First-principles data

Compound, Space group, System, Theory, Remark, Conduction band minimum below the vacuum level [eV], experimental value
(100) monoclinic gallium oxide surface, -, 11.9-Å-thick slab, PW91, -, 4.83, "electron affinity = 4 eV (single crystal, (100) face, photoemission spectroscopy)"
calcium chloride, -, "(111) film, thickness of about 8 Å, with substitution of the outermost Cl by Br", HSE06@PBE, -, 2.04, -
Mo2SeS2Te, -, sheet, DFT (PBEsol), doubtful, 3.71, -
CsRbH2, R-3m, "(11-20) surface, 6.4 Å film", PBE+D4, -, 1.09, -